Formula	Symmetry	Case	Functional	Remark	Result	experiment
CoNiCu6	Cmmm	-	EAM (force field)	-	lowest ω_opt(Γ) (< 0 if imaginary) -76.85 cm^-1	-
trigonal Co3CuIn2	P3m1, No. 156	-	HISS	-	calculated bandgap 0.00 eV	-
cubic NiAlSn	F-43m, No. 216	on the lattice of NiAlGe	DFT-r2SCAN	-	average distance from each atom to its closest neighbor 2.419 Å; mean bond length between the Sn site and its 4 nearest neighbours 2.419 Å	-
triclinic BeZnPb2As4	P1, No. 1	-	PET-MAD-S 1.6 (machine-learned potential)	-	vt (polycrystal) 2.187 km/s; Debye temperature ΘD from the average sound velocity 247.4 K	-
rhombohedral GaIn4AsP4	R3m, No. 160	-	DFT-PBEsol	-	mean atomic volume 24.9 Å³/atom	-
MgZn7Te8	I-42m	-	PET-OMAD-S (machine-learned potential)	without LO-TO splitting	highest optical phonon frequency at Γ 272 cm^-1	-
PbGe2Br6	C2/m	-	r2SCAN+rVV10	-	formation energy from the elements -0.90 eV/atom	-
cubic Ta2CrMn	Fm-3m, No. 225	-	DFT-HSE06	-	electronic DOS in a window of about ±0.2 eV centered on the Fermi energy 0.742 states/eV per atom; avg. Fermi velocity vF 4.390 10⁵ m/s	-
tetragonal CaCrCoC2	I-4m2, No. 119	spins up-up-down	DFT-HSE06	doubtful	largest local spin magnetic moment μ_spin 1.753 Bohr magnetons	-
monoclinic Co3NiGe4	Pm, No. 6	on the lattice of Ir3NiGe4	BEEF-vdW	-	electronic DOS in a window of about ±0.2 eV centered on the Fermi energy 0.620 states/eV per atom	-
hexagonal LaGa2	P6/mmm, No. 191	+1% uniaxial strain along [1-100]	DFT-HSE06	-	electronic DOS in a window of about ±0.2 eV centered on the Fermi energy 0.396 states/eV per atom; avg. Fermi velocity vF 6.256 10⁵ m/s; total energy per atom referenced to zero strain 1.191 meV per atom; uniaxial tensile stress (negative in compression) 1.562 GPa	-
monoclinic YAu2Cu3O6	C2/m, No. 12	-	DFT-r2SCAN	-	formation energy from the elements -1.01 eV/atom	-
monoclinic C4H10F4GeS2	P2_1/c, No. 14	at 3 GPa	r2SCAN+D3(BJ)	-	mean atomic volume 8.8 Å³/atom	C4H10F4GeS2 (P21/c) at ambient pressure: volume = 10.28 Å³/atom (120 K, diffraction)
BaV3O8	P21/m	-	DFT-PBEsol	-	largest local spin magnetic moment μ_spin 0.515 Bohr magnetons	-
monoclinic CsRbK4Br6	C2/m, No. 12	-	PET-OMat-S (machine-learned potential)	-	mean atomic volume 40.7 Å³/atom	-
hexagonal ordered AlTe0.5Se0.5	P6_3mc, No. 186	-	rev-vdW-DF2	-	elastic stiffness coefficient c13 9.07 GPa; elastic stiffness coefficient c33 33.05 GPa; elastic stiffness coefficient c44 7.86 GPa; VRH Poisson's ratio 0.252	-
rhombohedral MoFeIrSi	R3m, No. 160	-	DFT-r2SCAN	-	formation energy from the elements -0.31 eV/atom	-
MnRhCoSi	F-43m	-3% biaxial strain in the (001) plane	DFT-r2SCAN	-	magnetic moment 1.25 μB per atom	-
hexagonal V2GaGe	P6_3/mmc, No. 194	-	DFT-HSE06	-	formation energy from the elements 0.05 eV/atom	-
tetragonal PtCo4Al5	P4/m, No. 83	-	PET-OMat-S (machine-learned potential)	-	compression modulus 170 GPa	-
tetragonal YScGa6	P4/mmm, No. 123	-	PET-MAD-S 1.6 (machine-learned potential)	-	mean atomic volume 18.1 Å³/atom	-
cubic CrIr2Ge	Fm-3m, No. 225	-	DFT-r2SCAN	-	formation energy from the elements -0.15 eV/atom	-
PNO2Br6	C2/m	-	HSE06+D3(BJ)	-	calculated bandgap 1.16 eV	-
monoclinic Sr2CaMgCu4As4	C2/m, No. 12	-	DFT-PBEsol	-	formation energy from the elements -0.69 eV/atom	-
Zn2Ge2PAs3	P1	-2% uniaxial strain along [100]	DFT-PBEsol	-	total energy per atom referenced to zero strain 2.897 meV per atom; uniaxial tensile stress (negative in compression) -2.064 GPa	-
BaMoV2O8	P-3m1	-	BLYP	-	largest local spin magnetic moment μ_spin 0.743 Bohr magnetons	-
orthorhombic CeSi	Pnma, No. 62	-1.6% uniaxial strain along [010]	DFT-PBEsol	-	calculated bandgap 0.00 eV	unstrained CeSi (FeB type, Pnma): band gap = 0 eV (a metal, no gap)
tetragonal BaCu2Sn2	P4/nmm, No. 129	-	DFT-r2SCAN	-	density ρ 7.072 g/cm^3; average distance from each atom to its closest neighbor 2.858 Å; lattice constant a 4.654 Å; c-axis lattice parameter 10.88 Å; Sn-site bond distance averaged over the first neighbor shell 2.699 Å	-
Mg2Pb2S3Se	Cmm2	-	DFT-PBEsol	-	mh* (harmonic average over directions) 0.519 m₀	-
tetragonal In5SiS4	I4/m, No. 87	on the lattice of Sc5SiS4	DFT-HSE06	-	electronic DOS in a window of about ±0.2 eV centered on the Fermi energy 0.190 states/eV per atom	-
hexagonal NbMoIr6	P-6m2, No. 187	+2.4% uniaxial strain along [1-100], other dimensions held	revTPSS	doubtful: the average over energy may be far from the value at the Fermi level itself, and can even change the other way	electronic DOS in a window of about ±0.2 eV centered on the Fermi energy 0.501 states/eV per atom	-
CsInBiH	P3m1	+2% biaxial strain in the (0001) plane	r2SCAN+rVV10	-	onset of the high-absorption region (α ≥ 10/μm) 1.441 eV; reflectance R at λ = 589 nm 32.54 %; refractive index at a wavelength of 589 nm 3.395; extinction coefficient k at 589 nm 0.903; refractive index at a wavelength of 193 nm 0.881; extinction coefficient k at 193 nm 1.719	-